DFT results

Crystal, Space group, Functional, Energy of formation [eV/atom], experiment
trigonal MnRe2O8 (manganese rhenium oxide), "P-3m1, #164", r2SCAN+U, -1.96, -
triclinic RbSbSe3, "P-1, #2", optB86b-vdW, -0.51, -
defect chalcopyrite HgGa2Te4, -, r2SCAN+rVV10, -0.35, -
tetragonal Na4OCl2, "I4/mmm, #139", r2SCAN+rVV10, -1.59, -
tetragonal NaZnP (sodium zinc phosphide), "P4/nmm, #129", LAK, -0.55, -
hexagonal RbTiCl3 (rubidium titanium chloride), "P6_3/mmc, #194", r2SCAN meta-GGA, -2.03, RbTiCl3 (phase not stated): formation enthalpy = -246.6 kcal/mol
monoclinic CoNi3Ge3Sb, "Pm, #6", r2SCAN meta-GGA, -0.17, -
FeNbO4, C2/m, r2SCAN+U, -2.47, -
orthorhombic CsSrTaO4 (cesium strontium tantalum oxide), "P2_12_12_1, #19", r2SCAN meta-GGA, -2.91, -
karrooite (MgTi2O5), "Cmcm, #63", r2SCAN+U, -3.27, "formation enthalpy = -2509 kJ/mol, or -3.251 eV/atom (298 K, NIST-JANAF thermochemical tables)"
cubic NiSe2, -, r2SCAN meta-GGA, -0.33, "formation enthalpy = -109 kJ/mol (give or take 0.044, at 298 K)"
trigonal EuAlTeO6, "P312, #149", r2SCAN meta-GGA, -2.39, -